Calculated properties

[LDA] EuMg5 [P6/mmm, no. 191]: net magnetic moment μ = 1.19 Bohr magnetons per atom
[GLLB-SC] BaPb2Te3 [P-3m1, no. 164], +1% biaxial strain parallel to (0001) (remark: doubtful): m_h* (harmonic average over directions) = 0.389 m_0
[PBEsol] InCu7O4 [C2/m, no. 12]: atomic volume = 13.8 A^3/atom
[r2SCAN] UPdZn4 [F-43m]: net magnetic moment μ = 0.55 Bohr magnetons per atom
[rigid-ion Morse (force field)] Li2BaSiO4 [I-42m], +2% biaxial strain in the (100) plane: atomic volume = 12.6 A^3/atom [lab value: unstrained Li2BaSiO4 (P63cm): volume 12.55 Å³/atom (298 K, diffraction)]
[MACE-MPA-0+D3(BJ) (machine-learned potential)] LuScTa2N4O2 [Fmm2, no. 42]: softest optical mode frequency at q = 0 (negative if unstable) = -229.2 cm-1
[PBEsol] SiSn [I-4, no. 82], +1.6% biaxial strain parallel to (001) (remark: doubtful): conduction-band effective mass = 0.12 m_0
[vdW-DF3-opt2] Zr6PdSe2 [P-62m]: mean density of states in a window of roughly ±0.2 eV centred on E_F = 0.596 states/eV per atom